Simulation summary

1. Mg₃PtAu₂ (P4/mmm): MACE-MPA-0 (machine-learned potential) volume 17.2 Å³ per atom
2. K2VMnF6 (Fm-3m): SevenNet-0 (machine-learned potential) volume 15.2 Å³ per atom
3. Co₂AlGe₂ (P3̄m1), biaxially strained by +1% in the (0001) plane: vdW-DF2 volume 15.1 Å³ per atom
4. Zr₂VC₂N (P3̄m1): MS2 formation energy -1.06 eV per atom
5. cooperite (platinum monosulfide), biaxially strained by -1.5% in the (100) plane: M11 calculated band gap 6.16 eV; vs experimental value: unstrained PtS (tetragonal, B17, P42/mmc): optical gap = 0.8 eV (polycrystal)
6. KRbGeAs₂ (Ima2): AM05 hole mass (harmonic mean over directions) 1.010 m_e
7. SrCaAuAl (Amm2), at the lattice parameters of SrCaAuZn: v2-sregTM density of states within about 0.2 eV of the Fermi level 0.835 states/eV per atom, mean Fermi velocity 4.111 10⁵ m/s
8. Au₂AgPdIn₂ (C2): MACE-MPA-0 (machine-learned potential) (remark: doubtful: the cells may differ in a second way, such as a distortion that only some of them made, so their differences needn't come from the stated change; without LO-TO splitting) highest zone-center phonon 145 cm⁻¹
9. Ti₂ZnGa (P4/mmm): RPA@r2SCAN formation energy -0.37 eV per atom
10. Zr2Co2FeNi (C2/m): GGA-PBEsol lowest optical phonon at the zone centre (negative if imaginary) 121.8 cm⁻¹
11. InS (indium monosulfide) (I4/mmm): rev-vdW-DF2 (remark: without LO-TO splitting) highest zone-center phonon 286 cm⁻¹; vs experimental value: InS (Pnnm): highest zone-centre phonon = 317.6 cm⁻¹ (single crystal, 300 K, Raman scattering)
12. Bi₂S₃ (bismuth(III) sulfide) (P2₁/m), at the lattice parameters of Bi₂Se₃: HSE calculated smallest direct gap 1.942 eV; vs experimental value: Bi2S3 (Pnma): smallest direct gap = 1.7 eV (electrodeposited film)
13. Rh₄As₄Se₃S (Cm): GGA-PBEsol volume 17.5 Å³ per atom
14. bct silicon (I4/mmm): HSE calculated smallest direct gap 0.984 eV; vs experimental value: Si (Fd-3m): smallest direct gap = 3.38 eV (298 K, approximate, transition at zone centre, electromodulation reflectance)
15. Ba₂Zn₂GePb (Amm2): HISS volume 30.4 Å³ per atom
16. B₂AsP (P4̄m2), 3/3 SL: r²SCAN calculated band gap 0.99 eV
17. V₂Cu₃Ir₃ (P6̄m2): GGA-PBEsol density of states within about 0.2 eV of the Fermi level 0.693 states/eV per atom, shear modulus (Hill average) 120.1 GPa, Young's modulus (Hill average) 313.2 GPa, elastic constant C11 465.5 GPa, elastic constant C12 194.0 GPa, elastic constant C13 154.2 GPa
18. ScInTe₂ (P6₃/mmc): r²SCAN lowest optical phonon at the zone centre (negative if imaginary) 33.91 cm⁻¹
19. TiMo₃S₂Se₆ (P3m1): rVV10 volume 20.9 Å³ per atom
20. Sn₂NiF₆ (P3̄): BEEF-vdW lowest optical phonon at the zone centre (negative if imaginary) 71.25 cm⁻¹
21. FrCs₂I₃Br₆ (C2/m): r²SCAN mean distance from the Br site to its first shell of neighbours 2.718 Å
22. CaMgSn (F4̄3m): r²SCAN volume 30.3 Å³ per atom; vs experimental value: CaMgSn (Pnma): volume = 26.68 Å³/atom (diffraction)
23. BeZn₃S₄ (R3m), +1.6% axial strain in the [11̄00] direction: r²SCAN lowest optical phonon at the zone centre (negative if imaginary) 60.50 cm⁻¹, mean electronic relative permittivity 5.294, long-wavelength refractive index (mean over directions) 2.301
24. Sn7C (Pmm2): r²SCAN volume 29.6 Å³ per atom
25. HfNb2Mo3 (Amm2): PET-MAD-S 1.6 (machine-learned potential) bulk modulus 153 GPa
26. Na₂LaBiS₄ (P2/m): WC calculated smallest direct gap 2.108 eV
27. Ti₂Cr (Cmcm), under 8 GPa pressure: HSE12 (remark: without LO-TO splitting) highest zone-center phonon 346 cm⁻¹
28. CdZn₃SeTe₃ (R3m): PET-OMAD-S (machine-learned potential) volume 28.0 Å³ per atom
29. ZrMoP (P-62m): HSE density of states within about 0.2 eV of the Fermi level 0.297 states/eV per atom
30. YAgGe2S4 (P2/m): LDA shear modulus (Hill average) 37.81 GPa, Young's modulus (Hill average) 98.15 GPa, Poisson's ratio (Hill average) 0.298, longitudinal speed of sound in a polycrystal 5.103 km/s, transverse speed of sound in a polycrystal 2.737 km/s, elastic Debye temperature 339.0 K
31. AuAlS₂ (I4̄2d): LDA hole mass (harmonic mean over directions) 0.496 m_e
32. Mg2B (P-3m1): r²SCAN calculated band gap 0.00 eV